LiNi2Sn in Fm-3m
functional: PBE
lattice constant a: 6.010 Å
density: 7.438 g/cm³
mean distance to the nearest neighbour: 2.602 Å
shortest distance from Ni to its first shell of neighbours: 2.602 Å
longest distance from Ni to its first shell of neighbours: 2.602 Å
expt.: a = 5.963 Å (diffraction)

BaH2 in Pnma, -1.2% uniaxial strain along [100]
functional: optB88-vdW
computed smallest direct gap: 3.528 eV

In3AlN4 in R3m, -1% biaxial strain in the (10-10) plane
functional: GFN1-xTB (tight binding)
volume: 15.9 Å³ per atom

MgZn3O4 in P3m1
functional: SCAN
computed smallest direct gap: 1.595 eV
expt.: MgZn3O4 (alloy, P63mc): band gap 3.83 eV (film, optical absorption)

NdB6 in Pm-3m
functional: PBE
remark: not the ground state
net moment: 0.51 μB per atom

PbAlS2F in P4/mmm, +6.75% shear strain between [001] and [100]
functional: PBEsol
mean distance to the nearest neighbour: 2.297 Å
shortest distance from Al to its first shell of neighbours: 1.877 Å
longest distance from Al to its first shell of neighbours: 1.877 Å

Pt6Ge2Si in P-62m, -1% [1-100] uniaxial strain
functional: LDA
volume: 14.7 Å³ per atom

zinc-blende InSb, -1.6% [111] uniaxial strain
functional: RPBE
volume: 37.5 Å³ per atom
expt.: unstrained InSb (F-43m): volume 33.85 Å³/atom (diffraction)

WN in P63/mmc
functional: PET-MAD-S 1.6 (machine-learned potential)
energy of formation: -0.28 eV per atom
expt.: WN (δ, WC-type, P-6m2): formation enthalpy -24.5 kJ/mol (298 K)

Pb3ZrNb2O9 in Cmmm, with the lattice vectors of Pb3ZrTi2O9
functional: PBEsol
density of states within about 0.4 eV of the Fermi level: 0.300 states/eV per atom

GeSi2O6 in C2, -2.4% uniaxial deformation along [001], cell otherwise fixed
functional: PBE
remark: doubtful
hole mass (harmonic mean over directions): 3.304 m_e

Pb5Sn5S6Te4 in Cm, under biaxial strain of +1.2% in the (100) plane
functional: PET-OMAD-S (machine-learned potential)
volume: 28.5 Å³ per atom